CuAu-ordered CuAlSe2 (space group P-4m2)
functional: r²SCAN+rVV10
atomic volume: 21 Å³/atom
experimental value: CuAlSe2 (I-42d): volume = 21.54 Å³/atom (diffraction)

Ga2Te5 (space group I4/m), temperature: 600, bands: hse06, carriers: electrons, doping: 19
functional: AMSET without the carriers' screening of phonons (r²SCAN's bands fitted to HSE06's, with spin-orbit coupling)
Seebeck coefficient calculated with AMSET at 600 K and an electron concentration of 10¹⁹ cm⁻³: -356 μV/K
peak n-type thermoelectric power factor S²σ at 600 K from AMSET: 31.5 μW/(cm K²)
maximum n-type power factor along the best axis at 600 K (AMSET): 42.9 μW/(cm K²)
thermoelectric power factor (PF) anisotropy ratio, best/worst axis, with electron doping optimised for the best axis (AMSET, T = 600 K): 1.7
ZT at optimal n-type doping (T = 600 K, assumed κ$_{L}$): 1.07

trigonal ScZr$_{2}$C$_{3}$ (space group P$\bar{3}$m1)
functional: r²SCAN
net spin moment: 0.0 μB/atom

γ-iron(III) oxyhydroxide (space group Cmc2$_{1}$)
functional: r²SCAN+rVV10
ρ$_{calc}$: 4.05 g/cc
signed distance to the hull of all other phases (positive above): 38 meV per atom
cohesive energy per atom: 4.69 eV atom⁻¹
experimental value: density = 3.961 g/cm³ (lepidocrocite, X-ray)

monoclinic Se$_{8}$S (space group C2), temperature: 600, bands: hse06, carriers: holes, doping: 19
functional: phonons at Γ and the response to a field (r²SCAN)
total (electronic + ionic) dielectric constant passed to AMSET: 8.2
effective polar-optical-phonon (POP) energy: 11 meV

tetragonal BaAcH$_{4}$ (space group P4/mmm)
functional: r²SCAN
spin polarization of the current (negative for minority spin): 11 %
lowest Drude plasma frequency in any crystal direction: 3.31 eV
largest principal plasma frequency: 3.37 eV
ρ × λ: 23.3 10⁻¹⁶ Ω m²
resistivity times electron mean free path along the axis where the product is smallest: 22.8 10⁻¹⁶ Ω m²
ρ × λ (worst-case axis): 24.4 10⁻¹⁶ Ω m²

orthorhombic TlPbTa$_{3}$TeO$_{10}$F$_{2}$ (space group P2$_{1}$2$_{1}$2$_{1}$), temperature: 300
functional: Boltzmann equation in PBEsol
directionally averaged lattice thermal conductivity κ$_{l}$ at 300 K from the phonon BTE with PBEsol force constants: 0.70 W/mK
phonon thermal conductivity κ$_{ph}$ in the direction where it is lowest, from the Boltzmann equation with the PBEsol functional at 300 K: 0.61 W/mK
lattice thermal conductivity anisotropy κ$_{max}$/κ$_{min}$ at 300 K (PBEsol, BTE): 1.25
PBEsol-BTE average phonon linewidth normalized by frequency at 300 K: 6.61 %
relative contribution of phonon coherences to the lattice thermal conductivity at 300 K (BTE, PBEsol): 81.74 %

orthorhombic Sr$_{2}$LaO$_{3}$ (space group Immm)
functional: r²SCAN+rVV10
atomic volume: 17 Å³/atom